DFT results

Os2SbAsTe2 [P-1] by r2SCAN -> E_form -0.2 eV per atom
intermetallic Lu4Co4Al3 [Pm] by r2SCAN -> crystallographic density D_x 8.59 g cm⁻³, atomisation energy per atom 4.45 eV per atom, D(E_F) 0.584 per eV per atom
platinum tin selenide (PtSnSe) [R3] by PBE -> E_form -0.6 eV per atom
HfSeS [R3m] by r2SCAN -> E_form -1.7 eV per atom
thallium uranium oxide (Tl3U4O12) [Im-3m] by r2SCAN -> crystallographic density D_x 9.27 g cm⁻³, decomposition energy (negative if stable) 19 meV/atom, atomisation energy per atom 6.13 eV per atom, D(E_F) 0.84 per eV per atom
rubidium lanthanum technetium oxide (RbLaTc2O6) [Pmma] by r2SCAN -> calculated smallest direct band-gap energy E_g,dir 1.73 eV
Hf7W2C8 [P-3m1], no spin by r2SCAN -> E_form -0.9 eV per atom
cadmium iron molybdenum oxide (CdFeMo2O8) [P2] by r2SCAN -> E_form -1.9 eV per atom
manganese carbonate (MnCO3) [R32] by r²SCAN+U -> E_form -1.8 eV per atom; vs measured: MnCO3 (rhodochrosite, R-3c): formation enthalpy = -212.4 kcal/mol (298 K)
Ac5SbSe4 [I4/mmm] by r²SCAN+rVV10 -> atomic volume 33 Å3/atom
Be2PO2F5 [Cm] by PBE -> crystallographic density D_x 1.16 g cm⁻³, decomposition energy (negative if stable) 41 meV/atom, atomisation energy per atom 5.12 eV per atom
manganese cobalt palladium nitride (Mn2CoPdN) [P4/mmm] by r2SCAN -> crystallographic density D_x 7.97 g cm⁻³, decomposition energy (negative if stable) 66 meV/atom, atomisation energy per atom 4.40 eV per atom, D(E_F) 0.26 per eV per atom
potassium holmium oxide (KHoO2) [R-3m] by r2SCAN -> E_form -3.1 eV per atom
Cs2CdGeCl6 [Fm-3m] by r2SCAN -> magnetic moment 0.0 μB per atom
GdHBr [R-3m] by r²SCAN+rVV10 -> crystallographic density D_x 6.31 g cm⁻³, decomposition energy (negative if stable) -48 meV/atom, atomisation energy per atom 4.12 eV per atom, D(E_F) 0.11 per eV per atom
Ga(OH)F2 [Cc] by r2SCAN -> E_form -2.2 eV per atom
KMgBH6 [I4/mmm] by PET-MAD, harmonic (on a structure that the potential relaxed and DFT didn't) -> frequency of the softest zone-centre optic mode with a machine-learning interatomic potential (negative when imaginary) -161 cm⁻¹, highest Γ-point phonon frequency without LO-TO splitting (machine-learning potential) 2436 cm⁻¹, lowest cell-doubling zone-boundary phonon frequency (MLIP, imaginary modes shown as negative) -89 cm⁻¹, most negative phonon frequency (MLIP, 0 if no imaginary modes) -161 cm⁻¹, MLIP maximum phonon frequency 2449 cm⁻¹
rhombohedral cobalt hexafluorozirconate [R-3] by r²SCAN+U -> atomic volume 15 Å3/atom; vs measured: volume = 15.07 Å³/atom (diffraction)
SnNb3S6 [P-3m1] by r2SCAN -> atomic volume 21 Å3/atom
NbCoRhAl [F-43m] by r2SCAN -> E_form -0.6 eV per atom
Tl2YBiSe4 [C2/c] by r²SCAN+rVV10 -> calculated band gap E_g 1.1 eV
La2BrCl2 [C2/m] by HSEsol -> calculated band gap E_g 0.7 eV
thallium lutetium telluride (TlLuTe2) [R-3m] by DD-r²SCANH with spin-orbit coupling -> calculated band gap E_g 1.1 eV
monoclinic perovskite bismuth manganite [C2/c] by r²SCAN+U -> crystallographic density D_x 8.41 g cm⁻³; vs measured: BiMnO3 (perovskite): density = 8.43 g/cm³ (from unit-cell volume)